DFT results

r2SCAN+SOC run on Cd₂YCsBr₈ [No. 12] finished: valence spin splitting = 0.00 meV, valence spin splitting coefficient α = 0.00 eV Å, conduction spin splitting = 0.00 meV, conduction spin splitting coefficient α = 0.00 eV Å
DFT-r2SCAN run on Rb₃B₁₂H₁₂I [No. 166] finished: volume = 13 Å³/atom [experimental value: volume = 12.90 Å³/atom (diffraction)]
r2SCAN+rVV10 run on AlBa₃As₃ [No. 64] finished: bulk over shear modulus = 2.08, longitudinal sound speed = 3.74 km/s, transverse sound speed = 2.03 km/s, mean sound speed = 2.26 km/s, Debye temperature = 211 K, minimum lattice thermal conductivity = 0.43 W/(m K)
DFT-r2SCAN run on MnHf₂Si₂ [No. 127] finished: mean interband ε2 from 800 to 2500 nm = 31